Computed values

ZrSiS (space group P4/nmm), -1% isotropic strain within the (110) plane
functional: r2SCAN
remark: without LO-TO splitting
highest zone-center phonon frequency: 366 cm-1
measured: unstrained ZrSiS (tetragonal PbFCl-type, P4/nmm): highest zone-centre phonon 347 cm⁻¹ (single crystal, 300 K, Raman spectroscopy)

CO2 (space group P42/mnm), at 2 GPa
functional: PET-MAD-S 1.6+D3(BJ) (machine-learned potential)
remark: without LO-TO splitting
highest zone-center phonon frequency: 2293 cm-1
measured: CO2 (alpha-CO2 (cubic), Pa-3): highest zone-centre phonon 2344 cm⁻¹ (film, 65 K, infrared transmission spectroscopy)